| Crystal | Space group | Case | Functional | Remark | Volume [Å³ per atom] | experiment |
|---|---|---|---|---|---|---|
| Al2 In2 P1 Sb3 | P-4m2 | - | PET-OMAD-S (machine-learned potential) | - | 29 | - |
| Br2 Ca1 H4 S2 | C2/m | - | AM05 | - | 23 | - |
| IrGaO4 | I41md | - | DFT-HSE06 | - | 10 | - |
| antimony tribromide | P-1 | at 1 GPa | r2SCAN+D3(BJ) | - | 33 | SbBr3 (P212121) at ambient pressure: volume = 34.39 Å³/atom (diffraction) |
| Bi2 O6 Sr1 Zr1 | R-3 | - | SCAN+rVV10 | - | 16 | - |
| As2 Cl1 F1 O6 Ti1 | P3 | - | r2SCAN+D3(BJ) | - | 16 | - |
| C2H6Zn | P21/c | - | r2SCAN+D3(BJ) | doubtful: two programs disagree under rVV10 | 9 | - |
| Hg2 Mg1 S4 Zn1 | I-42m | - | DFT-HSE06 | - | 23 | - |